Simulation summary

Formula & Symmetry & Case & Functional & Average volume per atom [Å^3/atom] & experiment \\
\hline
silver gold chloride AgAuCl$_{2}$ & P3m1, no. 156 & - & PBE+D3(BJ) & 23 & - \\
Pb2TiZrO6 & P4/mmm & at 4.5 GPa & GGA-PBEsol & 13 & - \\
thallium zinc bromide Tl$_{2}$ZnBr$_{4}$ & P2$_{1}$, no. 4 & - & GGA-PBE & 36 & - \\
Ba3LaAs2 & Immm & - & r²SCAN & 36 & - \\
MgZn3O4 & P3m1 & +0.5% biaxial strain in the (0001) plane & PBEsol+D3 & 12 & - \\
cadmium zinc sulfide CdZnS$_{2}$ & P3m1, no. 156 & +1% uniaxial strain parallel to [0001] & GGA-PBEsol & 22 & - \\
Ta3V3GaGe & R3 & -0.75% biaxial strain in the (10-10) plane & GGA-PBEsol & 15 & - \\
copper gallium aluminum oxide Cu$_{2}$GaAlO$_{4}$ & C2/m, no. 12 & - & PBEsol+U & 10 & - \\
tungsten molybdenum silicide WMoSi$_{4}$ & P2, no. 3 & (001) in-plane biaxial strain of -1.6% & PET-OMAD-S (machine-learned potential) & 13 & - \\
wurtzite MgO & P63mc & +1.6% uniaxial strain along [0001] & rigid-ion Morse (force field) & 12 & unstrained MgO (Fm-3m): volume 9.34 Å³/atom (300 K, diffraction) \\
niobium tungsten molybdenum sulfide NbWMo$_{2}$S$_{8}$ & P3m1, no. 156 & (0001) in-plane biaxial strain of +2.25% & PBE+D3(BJ) & 18 & - \\
cubic perovskite STO & - & +3% uniaxial strain parallel to [111] & GGA-PBE & 12 & unstrained SrTiO3 (Pm-3m): volume 11.91 Å³/atom (diffraction) \\
hexagonal molybdenum phosphide & - & - & GGA-PBEsol & 14 & volume 14.35 Å³/atom (diffraction) \\
HFeS$_{2}$ & Cmcm, no. 63 & - & CHGNet 0.3.0 (machine-learned potential) & 14 & - \\
tantalum vanadium oxide TaVO$_{5}$ & Pmn2$_{1}$, no. 31 & - & WC & 13 & TaVO5 (Pnma): volume 16.19 Å³/atom (diffraction) \\
titanium tin platinum sulfide TiSn$_{2}$PtS$_{8}$ & P2/m, no. 10 & - & PBE+D3(BJ) & 20 & - \\
GaAl$_{2}$AsSb$_{2}$ & P3m1, no. 156 & (0001) in-plane biaxial strain of -2.25% & GGA-PBE & 27 & - \\
HfTaMoC3 & P-3m1 & at 20 GPa & GGA-PBEsol & 10 & - \\
body-centered tetragonal zinc(II) oxide & - & - & PBE+D3(BJ) & 13 & ZnO (P63mc): volume 11.90 Å³/atom (293 K, diffraction) \\
lithium manganese gallium oxide Li$_{2}$Mn$_{3}$GaO$_{8}$ & R$\bar{3}$m, no. 166 & under an applied pressure of 4 GPa & SevenNet-l3i5 (machine-learned potential) & 10 & - \\
Co4HfZrSi4 & C2/m & +3% uniaxial strain along [100] & MACE-MPA-0 (machine-learned potential) & 14 & - \\
SiGe$_{7}$ & Pmm2, no. 25 & - & CHGNet 0.3.0 (machine-learned potential) & 23 & - \\
B2 ScRu & Pm$\bar{3}$m, no. 221 & (111) in-plane biaxial strain of +2% & LDA & 16 & unstrained ScRu (Pm-3m): volume 16.43 Å³/atom (diffraction) \\
SnGeSi2O8 & P1 & - & GGA-PBE & 18 & - \\